Formula; Symmetry; System; expt.; Method; Remark; Result
magnesioferrite (Fe2MgO4); -; -; density 4.4 g/cm³ (spinel); r2SCAN+U; -; mass density 4.38 g/cm³
α-LaB3O6; -; -; volume 10.60 Å³/atom (diffraction); r²SCAN; -; atomic volume 10.6 Å³ per atom
SrI2Br4; I41/a; -; -; r2SCAN+rVV10; -; atomic volume 35.3 Å³ per atom
Mo2WO7; P21/c; -; -; r2SCAN+rVV10; the magnetic order is undecided; "maximum on-site magnetic moment 0.15 μ_B; saturation magnetisation μ_0M_s 0.00 T; absolute spin polarisation at the Fermi level 0.00 %; min(E_non-FM) − EFM 0.0 meV per magnetic atom"
Co2As; Pnma; -; -; r²SCAN; -; compression modulus 160 GPa
Ba3Pb2(BO3)3Cl; C2221; -; -; r²SCAN; -; compression modulus 55 GPa
L12 ZrPt3; Pm-3m; (221) surface; -; r²SCAN; -; specific surface energy 2.15 J m-2
Mn3ScO6; P1; -; -; r²SCAN; -; magnetic moment 0.00 μB/atom
CuWF8; Pnma; -; -; r2SCAN+rVV10; -; atomic volume 13.1 Å³ per atom
Ru2NdO5; P2/c; -; -; r²SCAN; 4f moments left out; magnetic moment 0.00 μB/atom
AuFeSr2S4; C2/c; -; -; r²SCAN; -; computed minimum direct band gap 1.41 eV
Ca2Ga(CN2)2N; P21; -; -; r²SCAN; -; computed minimum direct band gap 2.42 eV
AuMnSi2; P21/m; -; -; r²SCAN; -; "mass density 8.43 g/cm³; ΔE vs. competing phases 157 meV/atom; cohesion energy 4.04 eV/atom; density of states at the Fermi level 0.31 per eV per atom"
NH4CrCl3; Cc; -; -; r2SCAN+rVV10; -; magnetic moment 0.00 μB/atom
Mn2V3C4; P-3m1; -; -; r²SCAN; -; atomic volume 9.4 Å³ per atom
ZrBaS3; Cmcm; -; ZrBaS3 (Pnma): Young's modulus 84.2 GPa (single crystal, nanoindentation); r²SCAN; -; "G 40 GPa; Young's modulus E 99 GPa"
zinc-blende BP; -; -; bulk modulus 174 GPa (zinc blende, powder, 300 K, XRD in diamond anvil cell); r2SCAN+rVV10; -; compression modulus 171 GPa
Fe2Nb; I4/mmm; -; -; r2SCAN+rVV10; -; atomic volume 13.6 Å³ per atom
SnNi2O5; P-1; -; -; r2SCAN+U+rVV10; -; "mass density 6.25 g/cm³; ΔE vs. competing phases 84 meV/atom; density of states at the Fermi level 0.16 per eV per atom"
RuCa3; P-3m1; -; -; r²SCAN; -; enthalpy of formation 0.04 eV/atom
Sr2ZnCoO4; Pmc21; -; -; HSE06; -; "computed minimum direct band gap 3.32 eV; mass density 5.48 g/cm³"
CdFe4V2O12; P63/mmc; -; -; r2SCAN+U; -; enthalpy of formation -1.84 eV/atom
LiPtH3; Cmcm; -; -; r²SCAN; -; enthalpy of formation -0.30 eV/atom
Au2Sc2SnS4; P3m1; -; -; r2SCAN+rVV10; -; magnetic moment 0.00 μB/atom
Fe3HfAs4; Pm; -; -; r²SCAN; -; "G 56 GPa; Young's modulus E 135 GPa"
TaTi5C5; C2/m; (101) face; -; r²SCAN; -; specific surface energy 1.92 J m-2
BiSbCl8; P21/c; -; -; rev-vdW-DF2; -; enthalpy of formation -0.91 eV/atom
CrB2; R-3m; -; CrB2 (P6/mmm): shear modulus 175 GPa (single crystal, 300 K, rectangular parallelepiped resonance), Young's modulus 540 GPa; r²SCAN; -; "G 210 GPa; Young's modulus E 486 GPa"
BaCa2O3; Pmma; -; -; r²SCAN; -; atomic volume 16.1 Å³ per atom
RuNbS4; C2/c; -; -; r2SCAN+rVV10; -; atomic volume 18.7 Å³ per atom
BaO; P63mc; -; BaO (rocksalt, Fm-3m): electronic permittivity 3.83; r²SCAN; -; high-frequency dielectric constant ε∞ (r2SCAN) 3.49
MnGeSi2N5; P21/m; -; -; r²SCAN; -; enthalpy of formation -0.79 eV/atom